Computed values

PBE+D3 run on AlB2-type TaB2 finished: longitudinal sound speed = 6.96 km/s, transverse sound velocity vt = 4.13 km/s, Debye temp. = 653 K; vs experimental value: Debye temperature 545 K
r²SCAN+rVV10 run on Pb2Pd in I4/mcm finished: longitudinal sound speed = 2.96 km/s, transverse sound velocity vt = 1.32 km/s, Debye temp. = 155 K; vs experimental value: Debye temperature 147 K (single crystal, calorimetric, normal-state low-temperature specific heat)
r²SCAN+D4 run on CrB-type NiZr finished: longitudinal sound speed = 5.15 km/s, transverse sound velocity vt = 2.27 km/s, Debye temp. = 293 K; vs experimental value: Debye temperature 270 K (CrB type)
RPBE run on hexagonal close-packed Lu finished: longitudinal sound speed = 2.92 km/s, transverse sound velocity vt = 1.74 km/s, Debye temp. = 183 K; vs experimental value: longitudinal speed of sound 2.765 km/s (293 K), transverse speed of sound 1.574 km/s (293 K), Debye temperature 183 K (calorimetric, low-temperature limit)
AM05 run on rock-salt NaBr finished: longitudinal sound speed = 3.25 km/s, transverse sound velocity vt = 1.87 km/s, Debye temp. = 205 K; vs experimental value: longitudinal speed of sound 3.284 km/s (298 K), transverse speed of sound 1.928 km/s (rock salt, 298 K, Hill average of single-crystal elastic constants, ultrasonic pulse), Debye temperature 224 K (NaCl structure, 298 K, from elastic constants)
DFT-LDA run on full-Heusler Pd2LiGe finished: longitudinal sound speed = 4.65 km/s, transverse sound velocity vt = 1.89 km/s, Debye temp. = 247 K; vs experimental value: Debye temperature 244 K (from the heat capacity's T³ term, on a polycrystal)
DFT (PBEsol) run on magnetite (Fe3O4) in Fd-3m finished: longitudinal sound speed = 6.88 km/s, transverse sound velocity vt = 3.20 km/s, Debye temp. = 497 K; vs experimental value: longitudinal speed of sound 7400 m/s (magnetite, average over directions), transverse speed of sound 3407 m/s (magnetite, inverse spinel, single crystal, isotropic aggregate average from single-crystal constants, GHz ultrasonic interferometry), Debye temperature 548 K (298 K, IR absorption)
r²SCAN+rVV10 run on ferroselite (FeSe2) finished: longitudinal sound speed = 6.09 km/s, transverse sound velocity vt = 3.79 km/s, Debye temp. = 489 K; vs experimental value: Debye temperature 366 K (calorimetric)
SCAN run on CaO finished: longitudinal sound speed = 8.22 km/s, transverse sound velocity vt = 4.94 km/s, Debye temp. = 680 K; vs experimental value: longitudinal speed of sound 8.12 km/s (rock salt, polycrystal), transverse speed of sound 4.812 km/s (lime, polycrystal, 298 K, 98% dense, ultrasonic interferometry), Debye temperature 674.4 K (rock salt, 298 K, from elastic constants, Hill average, pulse ultrasonics)
vdW-DF2 run on tetradymite-type Sb2Te2Se finished: longitudinal sound speed = 2.70 km/s, transverse sound velocity vt = 1.56 km/s, Debye temp. = 147 K
vdW-DF2 run on marcasite-type CrSb2 finished: longitudinal sound speed = 3.96 km/s, transverse sound velocity vt = 2.40 km/s, Debye temp. = 263 K; vs experimental value: Debye temperature 290 K (marcasite/loellingite type, 90 K, calorimetric, maximum of the temperature-dependent Debye temperature)
BLYP run on phenakite-type MoLi2O4 finished: longitudinal sound speed = 4.82 km/s, transverse sound velocity vt = 2.58 km/s, Debye temp. = 352 K
PBE+D3 run on Ba4Au3Ge20 in Pm-3n finished: longitudinal sound speed = 3.76 km/s, transverse sound velocity vt = 1.92 km/s, Debye temp. = 222 K; vs experimental value: Debye temperature 235 K (type-I clathrate, diffraction, single-crystal XRD ADPs)
vdW-DF2 run on type-I clathrate K4Si23 finished: longitudinal sound speed = 7.06 km/s, transverse sound velocity vt = 4.39 km/s, Debye temp. = 517 K; vs experimental value: Debye temperature 577 K (type-I clathrate)
vdW-DF2 run on AlCr2C MAX phase in P63/mmc finished: longitudinal sound speed = 7.71 km/s, transverse sound velocity vt = 4.72 km/s, Debye temp. = 683 K; vs experimental value: longitudinal speed of sound 7550 m/s (211 MAX phase), transverse speed of sound 4770 m/s (211 MAX phase), Debye temperature 644 K (polycrystal, from elastic constants, ultrasonic speeds of sound)
BEEF-vdW run on Pt in Fm-3m finished: longitudinal sound speed = 3.72 km/s, transverse sound velocity vt = 1.53 km/s, Debye temp. = 204 K; vs experimental value: longitudinal speed of sound 4.15 km/s, transverse speed of sound 1730 m/s (293 K), Debye temperature 230 K (approximate value)
rVV10 run on cubic Y2O3 finished: longitudinal sound speed = 6.77 km/s, transverse sound velocity vt = 3.60 km/s, Debye temp. = 481 K; vs experimental value: longitudinal speed of sound 6.931 km/s (polycrystal, 99.7% dense, ultrasonic), transverse speed of sound 3.712 km/s (polycrystal, 99.7% dense, ultrasonic), Debye temperature 460 K (approximate)
revPBE+D3 run on diamond cubic Si in Fd-3m (remark: D3 may have made this false) finished: longitudinal sound speed = 8.69 km/s, transverse sound velocity vt = 5.20 km/s, Debye temp. = 631 K; vs experimental value: longitudinal speed of sound 8490 m/s, or 8.49 km/s (typical value), transverse speed of sound 5845 m/s (diamond, 298 K), Debye temperature 658 K (value at 0 K)
r²SCAN+rVV10 run on pyrite-type CoSe2 finished: longitudinal sound speed = 4.91 km/s, transverse sound velocity vt = 2.90 km/s, Debye temp. = 374 K; vs experimental value: Debye temperature 345 K (calorimetric, low-temperature specific heat)
rev-vdW-DF2 run on Rh in Fm-3m finished: longitudinal sound speed = 6.28 km/s, transverse sound velocity vt = 3.60 km/s, Debye temp. = 494 K; vs experimental value: longitudinal speed of sound 6194 m/s (fcc), transverse speed of sound 3.64 km/s, Debye temperature 480 K (fcc)
revTPSS run on rock-salt HfN in Fm-3m finished: longitudinal sound speed = 6.02 km/s, transverse sound velocity vt = 3.42 km/s, Debye temp. = 493 K; vs experimental value: Debye temperature 421 K (calorimetric)
r²SCAN+D3 run on Y3Ga5O12 in Ia-3d finished: longitudinal sound speed = 7.18 km/s, transverse sound velocity vt = 3.95 km/s, Debye temp. = 581 K; vs experimental value: Debye temperature 584.5 K (garnet)
vdW-DF2 run on L12 Rh3Zr in Pm-3m finished: longitudinal sound speed = 5.39 km/s, transverse sound velocity vt = 2.97 km/s, Debye temp. = 383 K; vs experimental value: Debye temperature 436 K (calorimetric)
vdW-DF3-opt2 run on B1 RbI finished: longitudinal sound speed = 2.35 km/s, transverse sound velocity vt = 1.27 km/s, Debye temp. = 105 K; vs experimental value: longitudinal speed of sound 2.25 km/s (at 298 K), transverse speed of sound 1.198 km/s (298 K), Debye temperature 115 K (calorimetric, fit at T near theta/2)